Compound, Symmetry, Method, Remark, Net moment [μB/atom], experiment
calcium zirconium selenide (CaZrSe₃), "Cmcm, No. 63", r2SCAN+rVV10, -, 0.00, -
CsCl-type MgPd, -, DFT-r2SCAN, -, 0.00, -
Ir4 Si3, "P-3m1, No. 164", DFT-r2SCAN, -, 0.00, -
NiZrF7, P21/c, r2SCAN+U+rVV10, the magnetic order is undecided, 0.11, -
SrMnWO6, P6322, r2SCAN+U, the magnetic order is undecided, 0.00, -
Nb3In, P2/m, DFT-r2SCAN, -, 0.00, -
Ag1 Ge1 Sn2 Ta2 Ti1 Zn1, "C2, No. 5", DFT-r2SCAN, the magnetic order is undecided, 0.00, -
U2Re3Si, P63/mmc, DFT-r2SCAN, -, 0.00, -
lanthanum nickel manganite (La₂NiMnO₆), "P321, No. 150", r2SCAN+U, -, 0.00, "La2NiMnO6 (P21/c): saturation moment per atom = 0.42 μB (polycrystal, magnetization at 5 K)"
MnHf2TaN5, C2/m, DFT-r2SCAN, -, 0.00, -
Mn2 Rh1 Ti1, "P4mm, No. 99", DFT-r2SCAN, -, 0.52, -
Nb2WCoB3, Cmcm, DFT-r2SCAN, the magnetic order is undecided, 0.00, -